Formula, Symmetry, System, Method, Remark, Theoretical lowest direct bandgap [eV], experiment
ZrSiC2, P3m1, +2.4% uniaxial strain along [11-20], HSE06@PBE, -, 1.720, -
Na2Te, Fm-3m, -2% uniaxial strain along [001], r2SCAN meta-GGA, -, 2.697, -
tetragonal barium peroxide, "I4/mmm, No. 139", (001) in-plane biaxial strain of +2.4%, WC, -, 2.033, -
GaAlSb2, "P-4m2, No. 115", (001) in-plane biaxial strain of -1.2%, rSCAN, -, 0.892, -
cubic lithium bismuthide, "Fm-3m, No. 225", -, DFT (PBEsol), -, 1.115, -
Li2CN2, I4/mmm, -, GW (G0W0 from PBE), "doubtful: the step to a band edge, which was taken from another method's bands, may not hold here", 5.909, -
In2AlP2As, "I-4m2, No. 119", -, HSE06 hybrid DFT, -, 1.738, -
zinc-blende boron phosphide, -, -, HSE06@PBE, -, 4.326, "BP (F-43m): smallest direct gap = 4.25 eV (film, photo- and electroreflectance)"
AlBP2, P-4m2, +1% uniaxial strain along [100], LDA (VWN), -, 0.518, -
hafnium nickel tin half-Heusler, -, "(001)-plane biaxial strain: +3.6%, cell clamped out of plane", GW (G0W0 from PBE), -, 1.755, -
strontium sulfide, "Fm-3m, No. 225", with the lattice vectors of CaS, GW (G0W0 from PBE), -, 3.755, "unstrained SrS (phase not stated): smallest direct gap = 4.83 eV (2 K, at X)"
rhombohedral lanthanum aluminate, "R-3c, No. 167", at a pressure of 6 GPa, DFT (PBEsol), -, 3.907, "LaAlO3 (perovskite, R-3c) at ambient pressure: band gap = 5.6 eV"
SnTe, R3m, -, DFT (PBE), -, 0.273, SnTe (Fm-3m): band gap = 0.18 eV
α-GeTe, R3m, +2.4% biaxial strain in the (0001) plane, DFT (PBEsol), -, 0.431, -
BeZnS2, "P3m1, No. 156", -, PBE0@PBE, -, 5.235, -
In2AlN3, Imm2, -, HSE06@PBE, -, 1.560, -
NaCl-type sodium bromide, -, at a pressure of 4 GPa, HSE06@PBE, -, 5.834, "NaBr (NaCl structure, Fm-3m) at ambient pressure: band gap = 7.5 eV"
InGaN2, P-4m2, -, DFT (PBEsol), -, 0.292, "In0.5Ga0.5N (alloy, wurtzite, P63mc): band gap = 1.75 eV (film, 295 K, optical absorption)"
InAl2P2As, "I-4m2, No. 119", with the lattice vectors of GaAl2P2As, DFT-LDA, -, 1.556, -
InBPSb, "R3m, No. 160", (0001) in-plane biaxial strain of +3%, r²SCAN+rVV10, -, 0.526, -
rhombohedral sodium azide, -, at a pressure of 2.5 GPa, r2SCAN meta-GGA, -, 4.773, -
scheelite-type barium molybdate, "I41/a, No. 88", at a pressure of 12 GPa, HSE06@PBE, -, 5.790, "BaMoO4 (I41/a): optical gap = 4.43 eV (at an unstated temperature, by optical absorption, on a single crystal)"
SnSiO4, "I-4, No. 82", uniaxial strain ∥ [001]: -2.4%, GLLB-SC, -, 6.734, -
GaAl2N3, I4/mmm, +1% uniaxial strain along [100], HSE06@PBE, -, 4.615, "GaAl2N3 (alloy, P63mc): band gap = 4.87 eV (film, optical transmittance and reflectance)"